DFT results

DFT-PBE run on Ba2OI2 (Ibam, no. 72), selenium-on-iodine substitution, Se doping level: 12.5% finished: computed widest gap in the density of states around EF = 2.266 eV, computed E_gap (HOMO-LUMO) = 0.601 eV
mBJ run on GeSi5 (Imm2, no. 44) (remark: doubtful: the k-points may have missed a band edge, or a crossing of bands) finished: computed widest gap in the density of states around EF = 1.303 eV, computed E_gap (HOMO-LUMO) = 1.303 eV
vdW-DF-cx run on ordered Sc0.8In0.2N (R-3m, no. 166), oxygen-on-nitrogen substitution (site 2 of 3), O doping level: 20% finished: computed widest gap in the density of states around EF = 0.765 eV, computed E_gap (HOMO-LUMO) = 0.000 eV
BLYP run on ordered Cs0.5K0.5HF2 (I422, no. 97), calcium-on-potassium substitution, 1 in every 4 substituted finished: computed widest gap in the density of states around EF = 6.324 eV, computed E_gap (HOMO-LUMO) = 0.000 eV
HSE06@PBE run on GeSi2O6 (C2, no. 5) finished: computed widest gap in the density of states around EF = 6.691 eV, computed E_gap (HOMO-LUMO) = 6.691 eV
HSE06@PBE run on Si2GeN4 (P2_1/m, no. 11), neutral antisite germanium on the silicon sublattice (site 1 of 2), supercell of 28 atoms finished: computed widest gap in the density of states around EF = 5.268 eV, computed E_gap (HOMO-LUMO) = 5.268 eV
rSCAN run on ordered Si0.5Ge0.5 (C2/m, no. 12), antimony-on-germanium substitution (site 3 of 3), Sb doping level: 16.7% finished: computed widest gap in the density of states around EF = 0.692 eV, computed E_gap (HOMO-LUMO) = 0.000 eV [experiment: Si0.5Ge0.5 (alloy, amorphous): optical gap 1.45 eV (film, hydrogenated a-Si,Ge:H, about 50 at.% Ge, glow discharge, Tauc plot)]
DFT-r2SCAN run on ordered Sn0.125Si0.375Ge0.5 (Cm, no. 8) finished: computed widest gap in the density of states around EF = 0.465 eV, computed E_gap (HOMO-LUMO) = 0.465 eV
WC run on ZrSeS2, tantalum-on-zirconium substitution (next to 4 S and 4 Se) in a sheet, 1 in every 8 substituted finished: computed widest gap in the density of states around EF = 0.329 eV, computed E_gap (HOMO-LUMO) = 0.000 eV
rSCAN run on Be2GeSiAs4 (I-4), Te substituting for As, 1 in 16 finished: computed widest gap in the density of states around EF = 0.711 eV, computed E_gap (HOMO-LUMO) = 0.000 eV
DFT-HSE06 run on ordered In0.2Ga0.4Al0.4As (Cm, no. 8), neutral gallium vacancy (site 2 of 2), supercell of 30 atoms finished: computed widest gap in the density of states around EF = 0.533 eV, computed E_gap (HOMO-LUMO) = 0.000 eV, net spin magnetization integrated over the cell = 1 μ_B, maximum atom-resolved spin moment = 0.174 μ_B
DFT-PBEsol run on Al5PAs4 (I-4m2) finished: computed widest gap in the density of states around EF = 1.312 eV, computed E_gap (HOMO-LUMO) = 1.312 eV
DFT-HSE06 run on Cs2PtI6 (Fm-3m), Ga substituting for Pt, 1 in 4 (remark: doubtful: the k-mesh, or the interpolation on it, may be too coarse) finished: computed widest gap in the density of states around EF = 0.751 eV, net spin magnetization integrated over the cell = 1 μ_B, maximum atom-resolved spin moment = 0.061 μ_B [experiment: undoped Cs2PtI6 (Fm-3m): optical gap 1.3 eV (powder, UV-vis-NIR with integrating sphere)]
DFT-HSE06 run on Cs2Na2PBr (P4mm, no. 99), lead-on-sodium substitution, Pb doping level: 25% (remark: doubtful) finished: computed widest gap in the density of states around EF = 0.692 eV
DFT (LDA) run on ordered AlSe0.5S0.5 (P-6m2, no. 187), neutral selenium self-interstitial, supercell of 32 atoms finished: computed widest gap in the density of states around EF = 0.976 eV, computed E_gap (HOMO-LUMO) = 0.976 eV
mBJ run on t-selenium, substitutional iodine, 1 in every 27 substituted finished: computed widest gap in the density of states around EF = 0.410 eV, computed E_gap (HOMO-LUMO) = 0.000 eV [experiment: undoped Se (P3121): band gap 1.8 eV (0 K)]